{"formula": "AlAs (aluminum arsenide)", "case": "slab cut parallel to the (001) plane, with a thickness of about 8 Å", "xc": "GGA-PBE", "density of states within about 0.2 eV of the Fermi level [states/eV per atom]": 0.528}
{"formula": "BeCd4Zn3Te8", "sg": "Pm", "xc": "DFT-LDA", "lattice constant a [Å]": 7.533, "lattice constant b [Å]": 4.318, "lattice constant c [Å]": 14.29}
{"formula": "Au2PbP2", "sg": "Cmcm", "case": "antimony-for-lead substitution (SbPb), substitution level 1/6", "xc": "GGA-PBEsol", "substitution energy [eV]": 0.02}
{"formula": "L12 ScAl3", "sg": "Pm-3m", "case": "(111) surface, 11.8 Å film", "xc": "DFT-LDA", "density of states within about 0.2 eV of the Fermi level [states/eV per atom]": 0.493}
{"formula": "InSiGeNbO8", "sg": "I-4m2", "xc": "mBJ", "mean electron effective mass [m_e]": 2.44}
{"formula": "(11-20)-oriented ordered Na0.5Li0.5AlS2 surface", "sg": "P3m1", "case": "3.8 Å thick film", "xc": "GGA-PBE", "surface energy [J/m2]": 0.01}
{"formula": "FeSb2 (iron diantimonide)", "sg": "Pnnm", "xc": "GGA-PBEsol", "volume [Å³/atom]": 19.3, "measured": "volume 20.32 Å³/atom (diffraction)"}
{"formula": "BiSb5Se3Te6", "sg": "P1", "xc": "rVV10", "calculated gap between filled and empty levels [eV]": 0.111}
{"formula": "Hf3W3C5", "sg": "Cm", "case": "B substituting for C (site 3 of 3), 6.67% B", "xc": "GGA-PBEsol", "lattice constant a [Å]": 5.453, "lattice constant b [Å]": 9.400, "lattice constant c [Å]": 5.486, "mean distance from the doped site to its 6 nearest neighbours [Å]": 2.237, "change in volume per atom [%]": 0.631}
{"formula": "(11-20)-oriented ordered Mg0.5Zn0.5Se surface", "sg": "R3m", "case": "12.2 Å thick film", "xc": "HSE06+D3(BJ)-ATM", "electron affinity [eV]": 3.39}
{"formula": "Ga3P2As", "sg": "I-4m2", "xc": "HSE06@PBE", "calculated band gap [eV]": 2.10}
{"formula": "CdZnGe2O6", "sg": "R3", "case": "neutral Zn vacancy, 40-atom cell", "xc": "WC", "net spin moment of the cell [μB]": 2, "largest spin moment on one atom [μB]": 0.143}
{"formula": "Ga3As2PO12", "sg": "C2", "xc": "MACE-MPA-0 (machine-learned potential)", "shear modulus (Hill average) [GPa]": 23.80, "Young's modulus (Hill average) [GPa]": 55.96, "highest zone-centre vibration of the computed cell [cm⁻¹]": 1081, "energy of mixing from GaPO4 and GaAsO4 in the P3121 structure [meV/atom]": 1.075, "Poisson's ratio (Hill average)": 0.176, "longitudinal speed of sound in a polycrystal [km/s]": 4.062}
{"formula": "(010)-oriented Ti5Nb surface", "sg": "Cm", "case": "8.5 Å thick film", "xc": "r2SCAN meta-GGA", "surface energy [J/m2]": 2.05}
{"formula": "SnPt3S8", "sg": "P-3m1", "case": "free-standing 2D crystal, 1L", "xc": "HSE06 hybrid DFT", "calculated band gap [eV]": 2.32}
{"formula": "(10-10)-oriented 1T-rhodium ditelluride surface", "case": "16.9 Å thick film", "xc": "GGA-PBE", "work function [eV]": 4.57}
{"formula": "anatase hafnia", "case": "neutral vacant hafnium site (VHf), 30-atom host supercell, Hf-rich regime", "xc": "GGA-PBEsol", "formation energy [eV]": 18.43}
{"formula": "Si (silicon)", "case": "(111)-oriented surface, 6.3 Å layer with hydrogen surface passivation", "xc": "HSEsol", "ionization energy [eV]": 5.35}
{"formula": "Cd2HgS2Se", "sg": "P3m1", "case": "bismuth-for-selenium substitution (BiSe), substitution level 1/4", "xc": "HSE06 hybrid DFT", "remark": "doubtful: the moment doesn't fit the electron count, so bands are partly filled on this k-mesh", "calculated gap between filled and empty levels [eV]": 0.000, "net spin moment of the cell [μB]": 1.467, "largest spin moment on one atom [μB]": 0.573}
{"formula": "(11-20)-oriented CuPt-ordered GaP0.5As0.5 surface", "sg": "R3m", "case": "5.9 Å thick film", "xc": "GGA-PBEsol", "mean distance to the nearest neighbour [Å]": 2.366, "distance between the film's outermost nuclei [Å]": 4.506, "shortest distance between two atoms [Å]": 2.321}
{"formula": "Ga2SeS", "sg": "P3m1", "case": "sheet, 2 layers", "xc": "HSE06 hybrid DFT", "calculated band gap [eV]": 2.63}
{"formula": "HfZr2TaS8", "case": "Sc substituting for Zr (site 1 of 2) in a sheet, 1 in 4", "xc": "r2SCAN meta-GGA", "density of states within about 0.4 eV of the Fermi level [states/eV per atom]": 0.196}
{"formula": "Si2GeN4", "sg": "Fd-3m", "xc": "GGA-PBE", "volume [Å³/atom]": 9.0}
{"formula": "Cd3SSeTe", "sg": "Imm2", "xc": "GGA-PBE", "formation energy [eV/atom]": -0.55}
{"formula": "3R-niobium disulfide", "sg": "R3m", "xc": "GGA-PBE", "density of states within about 0.2 eV of the Fermi level [states/eV per atom]": 0.860, "mean Fermi velocity [10⁵ m/s]": 2.494}
{"formula": "ordered GeSb2Se1.5Te2.5", "sg": "Cm", "case": "free-standing 2D crystal, 2 ML", "xc": "r2SCAN+rVV10", "remark": "doubtful", "electron affinity [eV]": 5.84}
{"formula": "ordered ZnSe0.5Te0.5", "sg": "P3m1", "xc": "MACE-MPA-0 (machine-learned potential)", "elastic constant C44 [GPa]": 18.31}
{"formula": "(0001)-oriented trigonal tellurium surface", "sg": "P3_121", "case": "4.0 Å thick film", "xc": "HSEsol", "calculated band gap [eV]": 0.00, "measured": "bulk Te (hexagonal, P3121): band gap 0.34 eV"}
{"formula": "ZrCuSiAs", "sg": "P4/nmm", "xc": "GGA-PBEsol", "lattice constant a [Å]": 3.639, "lattice constant c [Å]": 9.515, "measured": "a = 3.674, c = 9.571 Å (ZrCuSiAs type)"}
{"formula": "Ta5NbC6", "sg": "P2/m", "case": "phosphorus-for-carbon substitution (PC) (site 3 of 4), 8.33% P substitution", "xc": "WC", "density of states within about 0.4 eV of the Fermi level [states/eV per atom]": 0.301}
{"formula": "ordered AlP0.5As0.5", "sg": "P3m1", "case": "nitrogen-for-phosphorus substitution (NP) (site 1 of 3), substitution level 1/12", "xc": "HSE06@PBE", "calculated widest gap near the Fermi level [eV]": 1.297, "calculated gap between filled and empty levels [eV]": 1.297}
{"formula": "2H-Si0.5Ge0.5", "case": "bismuth-for-germanium substitution (BiGe), substitution level 1/18", "xc": "r2SCAN meta-GGA", "lattice constant a [Å]": 3.937, "lattice constant c [Å]": 6.471, "mean distance from the doped site to its 4 nearest neighbours [Å]": 2.650, "change in volume per atom [%]": 2.112}